Calculated properties

compound  symmetry  theory  volume [Å³ per atom]  measured
HfZr2Ni3Ga3  Amm2  PBEsol  15.1  -
B2S2O9  C2  rVV10  10.8  -
SrZnCl4  I41/a  PBEsol+D3(BJ)  23.9  -
HfCu2  I4/mmm  PET-OMat-S (machine-learned potential)  15.1  -
ZnAgCuSiS4  Pc  PET-OMat-S+D3(BJ) (machine-learned potential)  19.0  -
InLaTl2O4  P2/m  r2SCAN  17.4  -
Ni3V  P63/mmc  HSEsol  10.5  Ni3V (I4/mmm): volume 11.31 Å³/atom (diffraction)
TaPt8  I4/mmm  PET-OMat-S (machine-learned potential)  15.7  -
Lu2ScHfN4  Cmmm  PBEsol  12.1  -
NbAu2  I4/mmm  r²SCAN+SOC  17.3  NbAu2 (P6/mmm): volume 16.89 Å³/atom (diffraction)
BiAlNi2Ti2  I-42d  PBEsol  16.6  -
AcCuOSe  P4/nmm  MACE-MPA-0 (machine-learned potential)  19.8  -
MnPdLaGe2  I-4m2  PBEsol  18.7  -
chalcopyrite silver indium telluride  -  PBEsol  33.0  volume 33.02 Å³/atom (diffraction)
Ca6Sr2Si3Ge  Pm  N12  27.2  -
NaIBr2  P63/mmc  r2SCAN  37.2  -